First-principles data

Formula; Space group; System; experimental value; Theory; Remark; Result
vacancy-ordered double perovskite PtK₂Br₆; Fm3̄m, #225; substitutional sulfur impurity at the bromine site, 1 out of 24; -; LDA; -; "net spin moment of the cell 1 μB; largest spin moment on one atom 0.420 μB"
ZrTi2N3; P2/m; neutral Ti vacancy (site 3 of 3), 24-atom cell; -; LDA; -; density of states within about 0.4 eV of the Fermi level 0.354 states/eV per atom
GaSe; -; neutral gallium vacancy in a sheet, 36-atom host supercell; -; PBE; -; "height between the outermost atoms 4.863 Å; mean outward shift of the defect site's first shell of neighbours -0.629 Å; largest shift of a host atom 1.203 Å"
ordered MoSe₁.₅Te₀.₅; Pmn2₁, #31; -; MoSe1.5Te0.5 (alloy, P63/mmc): optical gap = 1.42 eV (1 layer, photoluminescence peak); PBE+D3(BJ); -; "theoretical widest gap near the Fermi level 0.696 eV; theoretical gap between filled and empty levels 0.696 eV"
B₂Nb₂S₇O; Cm, #8; -; -; PBEsol; doubtful: the gap is so narrow that the bands may be inverted; hole mass (harmonic mean over directions) 0.412 m_e
CdZnSSe; P3m1; neutral Cd vacancy, 36-atom cell, from the pure elements; -; PBE; doubtful: it includes the strain energy of another functional's geometry; formation energy 3.26 eV
SC16 GaAs(110); Pa3̄, #205; film 7.3 angstroms in thickness; -; LDA; -; "mean distance to the nearest neighbour 2.439 Å; distance between the film's outermost nuclei 7.011 Å; shortest distance between two atoms 2.381 Å"
ScGe₂SbTe₅; P3m1, #156; substitutional phosphorus impurity at the tellurium site (next to 3 Ge and 3 Sc), doped with 5% phosphorus; -; rev-vdW-DF2; -; "lattice constant a 4.184 Å; lattice constant c 17.00 Å; mean distance from the doped site to its 6 nearest neighbours 2.757 Å; change in volume per atom -1.857 %"
Hg2SSe; P3m1; (11-20) surface, 4.3 Å film; -; PBEsol; -; surface energy 0.14 J/m²
HfZrSi2O8; I-4m2; -; -; PBEsol; -; formation energy -3.21 eV per atom
HfZrSi2; Pmc21; -; -; PBEsol; -; "lattice constant a 3.766 Å; lattice constant b 5.240 Å; lattice constant c 6.887 Å"
MgS; P6₃mc, #186; substitutional copper impurity at the magnesium site (site 1 of 2), 1 out of 16; -; LDA; doubtful: it includes the strain energy of another functional's geometry; substitution energy 3.49 eV
InGaS3; R3c; (11-20) surface, 9.7 Å film; -; PBE; -; ionization potential 6.48 eV
ordered MgSn₀.₅Si₀.₅N₂; I4̄, #82; neutral nitrogen vacancy, 32-atom supercell, elemental reference states; -; PET-OMat-S+D3(BJ) (machine-learned potential); -; formation energy 2.78 eV
SnInNb₆; Pm3̄, #200; neutral antisite tin on the indium sublattice, 32-atom host supercell; -; PBE; doubtful; density of states within about 0.4 eV of the Fermi level 1.157 states/eV per atom
YNbO4; P21; -; YNbO4 (C2/c): volume = 12.22 Å³/atom (diffraction); PBEsol; -; volume 11.8 Å³ per atom
LaSi₂TaO₈; I4̄m2, #119; neutral silicon vacancy (site 2 of 2), 48-atom host supercell; -; r2SCAN; -; "mean outward shift of the defect site's first shell of neighbours -0.170 Å; largest shift of a host atom 0.466 Å"
Si₄GeC₃; P4̄3m, #215; -; -; LAK; doubtful; density of states within about 0.4 eV of the Fermi level 0.076 states/eV per atom
ordered In₀.₅Ga₀.₅S₀.₇₅Se₀.₂₅; Pm, #6; substitutional lead impurity at the indium site (next to 1 Ga, 2 S and 1 Se), 1 out of 8; -; PBEsol; doubtful: it includes the strain energy of another functional's geometry; substitution energy 1.01 eV
wolframite-type ScTaO4; P2/c; -; -; mBJ; -; theoretical band gap 5.20 eV
Ga₂Y; P6/mmm, #191; substitutional lithium impurity at the gallium site, 1 out of 16; -; PBEsol; -; "lattice constant a 4.364 Å; lattice constant c 3.575 Å; mean distance from the doped site to its 3 nearest neighbours 2.453 Å; change in volume per atom -3.473 %"
ordered GaTe₀.₅Se₀.₅; P3̄m1, #164; -; GaTe0.5Se0.5 (alloy, monoclinic, C2/m): band gap = 1.8 eV (nanostructure, photoluminescence); PBE0@PBE; -; theoretical smallest direct gap 1.690 eV
ordered Sc₀.₅Ga₀.₅N; P2/m, #10; -; -; PBEsol; -; formation energy -1.11 eV per atom
B2 AlCo; -; substitutional molybdenum impurity at the aluminum site, 1 out of 16; -; PBEsol; -; "lattice constant a 2.836 Å; mean distance from the doped site to its 8 nearest neighbours 2.443 Å; change in volume per atom 1.420 %"
ordered PdGe₀.₅Si₀.₅(100); Pmn2₁, #31; film 5.2 angstroms in thickness; -; PBE; -; work function 4.52 eV
half-Heusler PbAuY(110); -; film 11.9 angstroms in thickness; -; PBE; -; density of states within about 0.2 eV of the Fermi level 0.453 states/eV per atom
InSc₂YN₄; P4mm, #99; neutral indium vacancy, 32-atom supercell, elemental reference states; -; MACE-MPA-0+D3(BJ) (machine-learned potential); -; formation energy 3.03 eV
NaSbSeTe; Pmn21; sheet, 1 layer; -; LDA; -; electron affinity 4.62 eV
NiCoGeSi(001); P2₁/m, #11; film 5.9 angstroms in thickness; -; PBEsol; -; theoretical band gap 0.00 eV
Hf₃Sr₂BaO₉; P4/mmm, #123; substitutional fluorine impurity at the oxygen site (site 2 of 4), 1 out of 18; -; SevenNet-l3i5+D3(BJ) (machine-learned potential); -; substitution energy 0.60 eV
Ag₃KSe₂(100); C2/m, #12; film 7.5 angstroms in thickness; -; PET-OMAD-S (machine-learned potential); -; surface energy 0.43 J/m²
Cd3HgZn2Se6; P3m1; neutral Se vacancy (site 3 of 6), 36-atom cell; -; HSE06@PBE; doubtful; theoretical widest gap near the Fermi level 0.807 eV